Simulation summary

| formula | symmetry | system | functional | remark | theoretical lowest direct bandgap [eV] | lab value |
|---|---|---|---|---|---|---|
| GeSiO4 | I41md | (110) surface, 8.6 Å film | GGA-PBEsol | - | 2.912 | - |
| (10$\bar{1}$0)-oriented trigonal In$_{2}$AlGa$_{3}$N$_{6}$ surface | P31m | thickness t = 4.9 Å | HSE06@PBE | - | 1.867 | - |
| K$_{2}$SiF$_{6}$ | - | slab model of the (110) surface, approximately 12 Å thick | r²SCAN | - | 7.783 | - |
| (11$\bar{2}$0)-oriented rhombohedral ordered Ga$_{0.2}$Al$_{0.8}$P surface | R3m | thickness t = 7.7 Å | HSE03 | - | 2.097 | - |
| hexagonal BiTeCl | P6$_{3}$mc | - | HSE06 | - | 1.740 | band gap 0.7 eV (polar hexagonal layered, optical spectroscopy) |
| (11$\bar{2}$0)-oriented trigonal ordered In$_{0.5}$Ga$_{0.5}$Sb surface | P3m1 | thickness t = 8.9 Å | GGA-PBEsol | - | 1.145 | bulk In0.5Ga0.5Sb (alloy, F-43m): band gap 0.34 eV |
| rhombohedral GeTiO$_{3}$ | R$\bar{3}$ | nanosheet, 1L nanosheet | vdW-DF-cx | - | 2.197 | - |
| ScInAl2N4 | P3m1 | (11-20) surface, 5.0 Å film | GGA-PBEsol | - | 1.266 | - |
| (11$\bar{2}$0)-oriented trigonal PbSb$_{2}$O$_{6}$ surface | P$\bar{3}$1m | thickness t = 10.8 Å | GGA-PBE | - | 2.300 | - |
| PbSn2O3 | P21/m | sheet, 2 layers | LDA | - | 2.072 | - |
| tetragonal Al$_{3}$NAs$_{2}$ | I$\bar{4}$m2 | - | LDA | doubtful: the gap is so narrow that the bands may be crossed or inverted | 0.143 | - |
| O3-ScNaO$_{2}$ | - | - | LDA | - | 4.627 | - |
| (0001)-oriented Na3As-type Na$_{3}$P surface | - | thickness t = 4.4 Å | HSE03 | - | 0.794 | - |
| (1 1 1)-oriented cubic Na$_{2}$O surface | Fm$\bar{3}$m | thickness t = 9.6 Å | HSE06@PBE | - | 2.993 | - |
| (1 0 0)-oriented tetragonal ZnLaSbO surface | P4/nmm | thickness t = 6.3 Å | HSEsol | - | 0.800 | - |
| (11$\bar{2}$0)-oriented rhombohedral Al$_{2}$CS surface | R3m | thickness t = 6.8 Å | GGA-PBE | doubtful: the gap is so narrow that the bands may be crossed or inverted | 0.177 | - |